formula; space group; system; experimental value; theory; remark; result
NbPb2ScO6; Amm2; (001) biaxial strain, ε = -1%; unstrained NbPb2ScO6 (alloy, Pm-3m): band gap 3.2 eV (optical absorption edge); PBE0; doubtful: the step to a band edge, which was taken from another method's bands, may not hold here; calculated VBM–CBM gap 4.46 eV
Ga6Se5S; -; two-dimensional crystal; -; GGA-PBE; doubtful; conduction band minimum below the vacuum level 3.64 eV
ordered InGa0.5Al0.5O3; P-6m2; uniaxial [0001] strain of +2.25%, laterally clamped; -; GGA-PBEsol; -; low-frequency dielectric constant 12.1
Sn5Ge3Si4; P3m1; -1.5% [1-100] uniaxial strain; -; HSEsol; doubtful: it includes the strain energy of another functional's geometry; E_strained − E_unstrained 1.556 meV per atom
Fe2Mn; P-3m1; (0001) biaxial strain, ε = -1.5%; -; WC; -; total magnetic moment per atom 1.66 μB/atom
InGaO3; Cm; -1.5% uniaxial strain along [010]; -; PET-OMat-S (machine-learned potential); -; "E_strained − E_unstrained 1.594 meV per atom; σ_uniaxial (tensile > 0) -2.729 GPa"
Mn2PtFe; F-43m; -; -; WC; -; "average DOS within approximately ±0.2 eV of the Fermi level 1.079 states/eV per atom; avg. Fermi velocity vF 1.831 10⁵ m/s; spin polarization near EF 42.14 %; maximum local spin moment 2.946 μB"
MoZrLi2O6; R3; -; -; GGA-PBE; doubtful; hole conductivity effective mass (directional harmonic mean) 2.887 m_0
BiInTl2F6; Fm-3m; -; -; rSCAN; -; calculated minimum direct band gap 1.414 eV
θ-TaN; P-6m2; -; -; LDA+SOC; -; average DOS within approximately ±0.2 eV of the Fermi level 0.028 states/eV per atom
Fe2AsCl; -; two-dimensional crystal, uniaxial Δa/a0 = +0.8%, with a the shortest lattice vector; -; GGA-PBEsol; -; "average DOS within approximately ±0.2 eV of the Fermi level 0.469 states/eV per atom; spin polarization near EF 38.76 %; maximum local spin moment 2.338 μB; E_strained − E_unstrained -0.120 meV per atom; in-plane uniaxial stress (+ tensile, − compressive) -0.133 N/m"
cubic perovskite STO; -; (001) biaxial strain, ε = +0.75%; -; r²SCAN; doubtful; hole conductivity effective mass (directional harmonic mean) 1.183 m_0
Si3P4; P31c; -; -; r²SCAN+D3(BJ); -; calculated minimum direct band gap 1.057 eV
Nb2TaZrN4; P3m1; (0001) biaxial strain, ε = +2.4%; -; r²SCAN; -; calculated VBM–CBM gap 0.00 eV
LiSbS2; C2/c; +1.6% [010] uniaxial strain; -; SevenNet-0 (machine-learned potential); -; V/N 21.6 Å3/atom
silica; Pna21; +2.4% [001] uniaxial strain; unstrained SiO2 (P3221): volume 12.55 Å³/atom (diffraction); Tersoff (force field); -; V/N 15.9 Å3/atom
2H-silicon carbide; P63mc; initialized in the wurtzite phase; band gap 3.3 eV (2H, indirect); PBE0; -; calculated VBM–CBM gap 3.91 eV
gallium(II) sulfide; -; two-dimensional crystal; -; PBE+D4; -; conduction band minimum below the vacuum level 3.80 eV
ZnNa2O2; Ibam; -; -; GGA-PBE; -; V/N 13.8 Å3/atom
ordered ZrTa0.5Nb0.5Si2; P2/m; (100) biaxial strain, ε = +1%; -; PET-OMAD-S (machine-learned potential); -; V/N 17.8 Å3/atom
Mn2LaGe2; I4/mmm; magnetic ordering: ferromagnetic; Mn2LaGe2 (ThCr2Si2 type, I4/mmm): saturation moment per atom 0.6 μB (powder, 4.2 K, at 20 kOe, Faraday method); GGA-PBEsol; -; total magnetic moment per atom 0.76 μB/atom
molybdenum diboride; P63/mmc; (11-20) biaxial strain, ε = +4.5%; -; AM05; -; average DOS within approximately ±0.2 eV of the Fermi level 0.260 states/eV per atom
YCaPS; P4/mmm; under biaxial strain of -2.4% in the (100) plane, other dimensions fixed; -; GGA-PBEsol; -; "average DOS within approximately ±0.2 eV of the Fermi level 0.043 states/eV per atom; E_strained − E_unstrained 16.16 meV per atom; average in-plane normal stress (+ tensile, − compressive) -4.886 GPa"
ordered Mg0.5Hg0.5O; P3m1; -; -; MS2; -; calculated VBM–CBM gap 0.00 eV
LiHZnP2O7; P-1; -; -; MACE-MPA-0 (machine-learned potential); -; incompressibility 60 GPa
Zn4Mn3W; P4/mmm; -; -; PET-OMat-S (machine-learned potential); -; E_f 0.17 eV per atom
Nb2Se5; P2/m; at 2 GPa; -; GGA-PBEsol; -; "average DOS within approximately ±0.2 eV of the Fermi level 0.610 states/eV per atom; ΔH relative to I4/mmm -289.4 meV per atom"
ZrSi2CGe2; Cm; -; -; PET-OMAD-S (machine-learned potential); -; incompressibility 100 GPa
MgZnO2; P3m1; -0.75% uniaxial strain along [0001]; -; PET-OMat-S (machine-learned potential); -; V/N 12.3 Å3/atom
ordered Sn0.25Ge0.375Si0.375; Pm; -; -; SevenNet-0 (machine-learned potential); -; incompressibility 56 GPa
Al2SnO5; Cmcm; -; -; GGA-PBEsol; -; "lattice parameter along the a axis 3.653 angstrom; unit-cell parameter b 9.623 angstrom; lattice constant c 10.06 angstrom; crystal density 4.745 g cm⁻³; mean nearest-neighbour distance 1.887 angstrom; d_min(Sn–first shell) 1.974 angstrom"
Al4ZnPd; I422; (100) biaxial strain, ε = +1.2%; -; PET-OMat-S (machine-learned potential); -; V/N 16.4 Å3/atom